DFT results

[HSE06 on r²SCAN geometries] amorphous indium gallium zinc oxide with an atomic ratio of In:Ga:Zn = 2:2:1, In atom (bonded to 5 O; 3.82 Å from the defect) at interstitial H (charge -1; as H on metal; nearest metals Ga at 1.6 Å, Ga at 2.4 Å, Zn at 2.5 Å, Zn at 3.0 Å and In at 3.5 Å) (remark: such values missed their lab check, which had only other elements; a learned potential made the glass; usually not the lowest form at this charge; includes a lasting rearrangement of the glass): ¹¹⁵In NQCC (C_Q) = -212 MHz
[PBEsol + Landauer transport] Cl-decorated Σ9 (221)[1-10] symmetric tilt grain boundary in fcc Cu, substituting for Cu, 2.61 solute atoms per nm² (remark: the same calculation in r2SCAN missed its lab check on pure metals' clean boundaries): segregation-induced change in GB specific resistance = 0.354 fΩ m², area-specific resistance = 0.599 fΩ m², average electron reflection coefficient = 40.6 %, area-normalised Landauer conductance, G/A = 0.6775 ×10¹⁵ S/m²
[HSE06] 4H-silicon carbide, Os(Si), on the quasi-cubic site of Si, net spin 1 μB at charge +1 and 0 μB at charge 0, in a metastable form at charge 0: configuration-coordinate difference ΔQ between the q = +1 and q = 0 equilibrium geometries = 0.55 amu^½ Å, maximum ionic displacement between the +1 and 0 charge states = 0.04 Å
[ωB97M-V//ωB97X-D3(BJ)] gas-phase dissociation InMe2(acac)⁻ → InMe(acac) + CH3⁻, acac: acetylacetonato (remark: not checked against measurements): energy change on dissociation at 0 K = 2.98 eV
[LC-ωPBE-D3(BJ)/SMD//B3LYP-D4] Si–N bond cleavage by aqueous OH⁻ in the silicon nitride cluster model Si(OH)3-NH2, 3 further explicit waters, etchant at 1 mol/L, associative path (remark: this method missed its lab check; the change with temperature is unreliable; ωB97M-V's Si-N barriers are far below those from measured etch rates): log10(k_Eyring/s⁻¹) per bond at 80 °C with 1 mol/L etchant = 4.1
[HSE06 on r²SCAN geometries] amorphous InGaZnO4, Zn atom (bonded to 4 O; 3.13 Å from the defect) at an O vacancy holding one H (charge -1; as H on metal; the missing O was bonded to 1 In, 2 Ga and 1 Zn; nearest metals Ga at 2.0 Å, Zn at 2.0 Å, Ga at 2.2 Å, In at 2.4 Å and Zn at 3.3 Å) (remark: such values missed their lab check; a learned potential made the glass; it may ionize in a larger cell; metals trap two of the electrons, and in HSE06 such forms are almost never as stable as charge +1; the sign means little, as η is near 1): ⁶⁷Zn NMR quadrupolar coupling parameter C_Q = -18.3 MHz
[r2SCAN] Co (cobalt) in Fm-3m: cell volume per atom = 11 A^3/atom; vs expt.: volume 11.13 Å³/atom (291 K, diffraction)
[rev-vdW-DF2 on r²SCAN+rVV10 geometries] single Ti adatom on a free-standing pristine 1H-WSe2 monolayer (remark: the same calculation in r2SCAN+rVV10 missed its lab check; a lower state that displaces an atom of the sheet isn't counted): adsorption energy at the most stable site, relative to the isolated atom (positive = bound) = 2.08 eV
[r²SCAN ΔSCF on r²SCAN+rVV10 geometries] hydroxylated m-HfO2(-111) slab with 2.3 singly coordinated and 2.3 bridge-bonded OH groups per nm² of surface, Hf atom (in H2HfO2; bonded to 2 O, and to 2 O of the surface) of the adsorbed product of the step O-H* + O-Hf(OH)3* → (O)2Hf(OH)2* + H2O (earlier: HfCl4 binds at O-H and loses Cl as HCl, then H2O replaces the grafted group's Cl with OH, releasing HCl (three times)), coverage 0.76 per nm² (remark: its lab check passed, but had no case like this; its calibration, in a metal, may not carry over; the product may have lower forms; less sure for a transition metal in a compound): E_B(Hf 4f7/2) (adsorbate-free surface E_vac = 0, calibrated to one experimental line) = 21.62 eV
[RPBE on r²SCAN geometries] Ag (silver) in Fm-3m, coherent (111) twin boundary, under 3% tensile strain along the plane's normal, counting the work against that constant stress (remark: not checked against measurements): planar fault energy = 2.4 mJ/m²
[LAK + Landauer transport] CsCl-structured NiAl(110) on both sides of 3.4 F atoms per square nanometre, listed from the bottom up, close-packed rows parallel (remark: the same calculation in r2SCAN missed its lab check on sharp joins of pure metals; an idealized interface): area-specific resistance = 0.820 fΩ m², average electron reflection coefficient = 45.7 %, area-normalised Landauer conductance, G/A = 0.5567 ×10¹⁵ S/m²
[harmonic transition-state theory on rev-vdW-DF2] formation of 2 H* from surface-bound H2 on the (111) facet of Rh with CH2CHCH2 already adsorbed at an areal density of 3.0 nm⁻², 1.01 nm² cell (remark: this method missed its lab check on clean surfaces' barriers; an adsorbed state may be short-lived; it may split as it lands): log10 of the forward rate constant in s⁻¹ at 200 °C = 13.0, log10 of the forward rate constant in s⁻¹ at 300 °C = 13.0, log10 of the forward rate constant in s⁻¹ at 400 °C = 12.9